First-principles data

crystal & symmetry & system & measured & theory & remark & result \\
\hline
monoclinic SnSi$_3$ (100) surface & C2/m & film thickness: 9.9 Å, termination: H & - & HSE06@PBE & - & calculated band gap 1.56 eV \\
rock-salt CaTe & Fm-3m & (001) surface, 15.7 Å film & CaTe (Fm-3m): electron affinity = 3.53 eV (temperature dependence of conductivity and thermionic emission) & PBEsol+D3(BJ) & - & electron affinity 3.10 eV \\
monoclinic Au$_2$Cu$_5$ & C2/m & - & - & DFT (PBEsol) & - & density of states within about 0.2 eV of the Fermi level 0.288 states/eV per atom \\
monoclinic NbWGe$_2$Si$_2$ & C2/m & - & - & PET-MAD-S 1.6 (machine-learned potential) & - & bulk modulus 163 GPa \\
hexagonal NbWS$_2$Se$_2$ & P$\bar{6}$m2 & neutral selenium vacancy, relative to the pure elements, supercell of 24 atoms & - & DFT (PBE) & doubtful: it includes the strain energy of another functional's geometry & formation energy 1.78 eV \\
orthorhombic V$_2$HfTa$_2$C$_5$ & Imm2 & - & - & MACE-MPA-0 (machine-learned potential) & - & shear modulus (Hill average) 190.8 GPa; Young's modulus (Hill average) 474.7 GPa; Poisson's ratio (Hill average) 0.244; longitudinal speed of sound in a polycrystal 7.168 km/s; transverse speed of sound in a polycrystal 4.173 km/s; elastic Debye temperature 626.6 K \\
NaSnN & P63mc & - & a = 3.331, c = 10.892 Å (220 K, diffraction) & DFT (PBEsol) & - & lattice constant a 3.321 Å; lattice constant c 10.88 Å; density 4.975 g/cm³; mean distance to the nearest neighbour 2.295 Å; shortest distance between two atoms 2.199 Å \\
trigonal TaWS$_2$Se$_2$ & P3m1 & antimony-on-selenium substitution (next to 3 W), 1-in-8 replacement & - & PET-OMat-S (machine-learned potential) & doubtful: it includes the strain energy of another functional's geometry & substitution energy 1.58 eV \\
GeSi5 & Pmma & As substituting for Si (site 2 of 5), 1 in 40 & - & PET-OMat-S (machine-learned potential) & - & substitution energy 0.28 eV \\
α-cristobalite silicon dioxide & P4$_1$2$_1$2 & neutral silicon vacancy, 24-atom host supercell & undoped SiO2 (phase not stated): band gap = 9.0 eV (300 K) & RPBE & - & calculated widest gap near the Fermi level 3.956 eV; calculated gap between filled and empty levels 0.753 eV \\
monoclinic TiVO$_4$ & Cm & - & - & r2SCAN meta-GGA & - & volume 11.7 Å³/atom \\
tetragonal MoW$_3$Se$_{12}$ & P4 & - & - & PBE+D3(BJ) & - & volume 27.7 Å³/atom \\
rhombohedral CrCo$_3$O$_8$ & R$\bar{3}$m & - & - & DFT-LDA & - & net magnetic moment 0.20 μB/atom \\
cubic iron (001) surface & Fm$\bar{3}$m & film 7.3 angstroms in thickness & bulk Fe (Im-3m): band gap = 0 eV (a metal, no gap) & WC & - & calculated band gap 0.00 eV \\
tetragonal stannous tungstate (110) surface & I4$_1$md & film 4.8 angstroms in thickness & - & DFT (PBEsol) & - & surface energy -0.14 J/m2 \\
monoclinic Al$_4$In$_2$Ga$_2$Te$_3$Se$_5$ & Pm & - & - & r2SCAN+D3(BJ) & - & density 4.600 g/cm³; mean distance to the nearest neighbour 2.506 Å; lattice constant a 6.812 Å; lattice constant b 3.934 Å; β of the conventional cell 90.20 °; mean distance from In to its 4 nearest neighbours 2.710 Å \\
tetragonal Mo$_2$Ga$_5$ (100) surface & P4/mbm & film 9.1 angstroms in thickness & - & DFT (PBE) & - & work function 4.41 eV \\
Al4BSb5 & Imm2 & - & - & DFT (PBEsol) & doubtful & mean electron effective mass 0.15 m_e \\
tetragonal Na$_2$Zn$_2$AsSb & P4mm & neutral interstitial sodium, relative to the pure elements, supercell of 24 atoms & - & PET-OMat-S (machine-learned potential) & - & formation energy 0.91 eV \\
monoclinic GeSi$_5$N$_8$ & Pm & neutral interstitial nitrogen, 28-atom host supercell & - & HSE06 hybrid DFT & - & calculated gap between filled and empty levels 2.894 eV; net spin moment of the cell 1 μB; largest spin moment on one atom 0.591 μB \\
monoclinic Hf$_3$SSe$_5$ & Cm & - & - & PBE+D3(BJ) & - & formation energy -1.39 eV/atom \\
CdI2-type germanium diiodide & P$\bar{3}$m1 & ultrathin sheet, 2-layer stack & - & rev-vdW-DF2 & - & ionization energy 6.02 eV \\
monoclinic HfTa$_2$NbC$_4$ & P2/m & neutral tantalum vacancy (site 2 of 2), relative to the pure elements, supercell of 32 atoms & - & PET-OMAD-S (machine-learned potential) & - & formation energy 5.64 eV \\
CuPt-ordered InAlP$_2$ (11$\bar{2}$0) surface & - & film 4.0 angstroms in thickness & - & DFT (PBE) & - & surface energy 0.55 J/m2 \\
tetragonal LuScAsP & I$\bar{4}$m2 & - & - & PET-MAD-S 1.6 (machine-learned potential) & - & shear modulus (Hill average) 66.91 GPa; Young's modulus (Hill average) 161.3 GPa; highest zone-centre vibration of the computed cell 308.2 cm⁻¹; energy of mixing from LuScP2 and LuScAs2 in the P4/mmm structure 2.830 meV/atom \\
rhombohedral zirconium nitride chloride & R$\bar{3}$m & ultrathin sheet, 2-layer stack & - & PBE+D3(BJ) & - & hole mass (harmonic mean over directions) 1.423 m_e \\
orthorhombic HfIrSi$_2$ (100) surface & Pmn2$_1$ & film 4.0 angstroms in thickness & - & revPBE & doubtful: it includes the strain energy of another functional's geometry & surface energy 1.42 J/m2 \\
orthorhombic GeSi$_3$O$_8$ & Cmmm & neutral oxygen vacancy (site 1 of 3), relative to the pure elements, supercell of 24 atoms & - & DFT (PBE) & - & formation energy 4.94 eV \\
ThSiO4 & I41/amd & neutral O interstitial, 36-atom cell & - & r2SCAN meta-GGA & - & largest shift of a host atom 0.510 Å \\
SnPbSi4Ge6 & C222 & - & - & DFT (PBEsol) & - & volume 23.9 Å³/atom \\
CdHgS2 & Pmn21 & - & - & HSE06@PBE & - & calculated band gap 1.16 eV \\
hexagonal SrPtAs (11$\bar{2}$0) surface & P6$_3$/mmc & film 8.6 angstroms in thickness & - & PET-OMat-S (machine-learned potential) & - & surface energy 0.81 J/m2 \\